Simulation summary

With PET-OMat-S (machine-learned potential), we obtain for Co1 Pb2 S4 Zn1 (space group P4/mmm) an energy of formation of -0.2 eV per atom.
Calculations on Cu2 Ni1 O8 V3 (space group C2/m) with PBE+U yield a largest spin moment on one atom of 1.750 μB.
With HSE06@PBE, we obtain for K6 Nb1 Sb1 Se8 (space group R3) a calculated band gap of 2.4 eV.
Calculations on normal spinel CoGa₂O₄ with SevenNet-0+D3(BJ) (machine-learned potential) yield a volume of 11 Å³ per atom.
Calculations on Al4 S1 Se2 Te1 (space group P3m1) with SevenNet-l3i5+D3(BJ) (machine-learned potential) yield a lowest optical phonon at the zone centre (negative if imaginary) of 17.28 cm⁻¹.
Calculations on CuGeO2 (space group C2/m) (at 3 GPa) with rev-vdW-DF2 yield a density of states within about 0.2 eV of the Fermi level of 0.484 states/eV per atom.
With PBEsol, we obtain for Co5 Ge6 Hf1 Ni1 (space group Cmm2) (ε_[100] = +1.5%, uniaxial) a calculated band gap of 0.0 eV.
Calculations on C5 Ge3 Si4 Sn4 (space group Pm) ((100) biaxial strain, ε = -0.75%) with PBEsol yield a density of states within about 0.4 eV of the Fermi level of 0.157 states/eV per atom, an energy relative to the unstrained cell of 1.365 meV/atom and a mean in-plane stress, positive in tension of -1.779 GPa.
Calculations on Ba2 Hf1 O6 Pb1 (space group P4/mmm) with r2SCAN (remark: doubtful: it includes the strain energy of another functional's geometry) yield an energy of formation of -2.8 eV per atom.
Calculations on O6 Sr2 Ti1 Zr1 (space group Amm2) with r2SCAN yield a calculated band gap of 3.4 eV.
With PET-OMat-S (machine-learned potential), we obtain for CePd2P2 (space group I4/mmm) a lowest optical phonon at the zone centre (negative if imaginary) of 75.86 cm⁻¹.
With PBEsol, we obtain for Li3 Zn1 (space group Fm3̄m) (remark: doubtful) a shear modulus (Hill average) of 9.63 GPa, a Young's modulus (Hill average) of 25.93 GPa, an elastic constant C11 of 31.18 GPa, an elastic constant C12 of 26.64 GPa, an elastic constant C44 of 22.38 GPa and a Poisson's ratio (Hill average) of 0.346.
Calculations on Ba1 O3 Zr1 (space group I4/mcm) with SevenNet-0 (machine-learned potential) yield a lowest optical phonon at the zone centre (negative if imaginary) of 11.82 cm⁻¹.
Measurements on AgCl (Fm-3m) find a highest zone-centre phonon of 105 cm⁻¹ (290 K, far-infrared reflection). With LDA, we obtain for rock-salt AgCl (space group Fm3̄m) (remark: without LO-TO splitting) a top optical phonon of 132 cm⁻¹.
Calculations on Cd1 Mg2 O4 Zn1 (space group P4/mmm) with PBEsol yield a shear modulus (Hill average) of 79.33 GPa, a Young's modulus (Hill average) of 204.2 GPa, an elastic constant C11 of 250.8 GPa, an elastic constant C12 of 116.0 GPa, an elastic constant C13 of 113.4 GPa and an elastic constant C33 of 253.3 GPa.
Calculations on ordered InSe₀.₅S₀.₅ (space group P6̄m2) with PBE+D3(BJ) yield a lowest optical phonon at the zone centre (negative if imaginary) of 18.90 cm⁻¹.